Within PBE, c-BN is found to have a calculated smallest direct gap of 8.737 eV. In the lab, BN (hexagonal (h-BN), P63/mmc) shows a smallest direct gap of 6.4 eV (film, 300 K, photocurrent spectroscopy).
Within GW (G0W0@PBE), AlSb (+1.5% biaxial strain in the (001) plane) is found to have a calculated smallest direct gap of 2.056 eV. In the lab, unstrained AlSb (zincblende, F-43m) shows a smallest direct gap of 2.2 eV (300 K).
NaInO2 [R-3m] was studied in PBE, where its calculated smallest direct gap equals 1.891 eV. As measured, it has a band gap of 3.85 eV (powder, diffuse reflectance).
rock salt BaTe (+1.5% uniaxial strain along [110]) was studied in GW (G0W0@PBE), where its calculated smallest direct gap equals 2.882 eV.
LiF (at 12 GPa) was studied in HSE06, where its calculated smallest direct gap equals 12.92 eV. Experimentally, LiF (rock salt, Fm-3m) at ambient pressure has a band gap of 13.7 eV (mostly low-temperature values).
KLaS2 [R-3m] (+4.5% biaxial strain in the (0001) plane, other dimensions held) was studied in HSE06@PBE, where its calculated smallest direct gap equals 4.019 eV.
Within GLLB-SC, ordered In0.5Al0.5P [P-4m2] (-1.6% uniaxial strain along [110]) is found to have a calculated smallest direct gap of 2.809 eV. In the lab, In0.5Al0.5P (zincblende random alloy, F-43m) shows a smallest direct gap of 2.6 eV (film, low-temperature optical absorption).
zinc blende Si0.5Ge0.5 was studied in PBEsol, where its calculated smallest direct gap equals 1.636 eV.
Within HSE06@PBE, BAlN2 [P-4m2] is found to have a calculated smallest direct gap of 4.444 eV.
Within optB88-vdW, Ruddlesden-Popper Ba2SnO4 (+1.6% uniaxial strain along [001], other dimensions held) is found to have a calculated smallest direct gap of 2.371 eV.
Within PBE+D3, zinc blende BP [F-43m] is found to have a calculated smallest direct gap of 3.410 eV. When BP (F-43m) is measured, the smallest direct gap is 4.25 eV (film, photo- and electroreflectance).
Within PBE0@PBE, BeZnSe2 [R3m] (+1.5% biaxial strain in the (0001) plane, other dimensions held) is found to have a calculated smallest direct gap of 4.022 eV.